Calculated properties

crystal, symmetry, system, theory, remark, maximum zone-center phonon frequency (no LO-TO splitting) [cm-1], experimental value
TiN2O6F2, P-3, -, rVV10, without LO-TO splitting, 977, -
PdCoO2 delafossite, -, uniaxial strain ∥ [1-100]: +1.5%, GGA-PBEsol, without LO-TO splitting, 685, "unstrained PdCoO2 (delafossite, R-3m): highest zone-centre phonon 730 cm⁻¹ (single crystal)"
Ta4Pt, Fmmm, -, r²SCAN, without LO-TO splitting, 173, -
Y2OH4, R-3m, -, r²SCAN, without LO-TO splitting, 1492, -
KZrPO5, C2/c, -, GGA-PBEsol, without LO-TO splitting, 1042, -
Cs4TlI4Cl, I4, uniaxial strain ∥ [100]: +1.6%, GGA-PBEsol, without LO-TO splitting, 111, -
monoclinic Ga2S3, Cc, "-1.5% uniaxial strain along [010], other dimensions held", GGA-PBEsol, without LO-TO splitting, 396, "unstrained Ga2S3 (Cc): highest zone-centre phonon 411 cm⁻¹ (powder, infrared spectroscopy)"
AgHg2ScSe3S, Cm, -, GGA-PBEsol, without LO-TO splitting, 332, -
MgHg3SSe2Te, Cm, -2.4% biaxial strain in the (100) plane, SevenNet-l3i5+D3(BJ) (machine-learned potential), without LO-TO splitting, 341, -
Sc3LiAl2, P4/mmm, -, r²SCAN, without LO-TO splitting, 344, -
L12 FePd3, Pm-3m, -, GGA-PBEsol, without LO-TO splitting, 226, -
MoNiAl2, Fm-3m, +2% biaxial strain in the (001) plane, HSE, without LO-TO splitting, 322, -
CrRu2Ga, Fm-3m, fixed CrMn2Ga cell, GGA-PBEsol, without LO-TO splitting, 308, -
PbZn4Se3Te2, R3m, -, r²SCAN, without LO-TO splitting, 214, -
ordered In0.625Al0.375P, Cm, fixed In5Al3As8 cell, GGA-PBEsol, without LO-TO splitting, 372, -
IrNi5, Cmmm, "under biaxial strain of -2.25% in the (010) plane, other dimensions fixed", r²SCAN, without LO-TO splitting, 308, -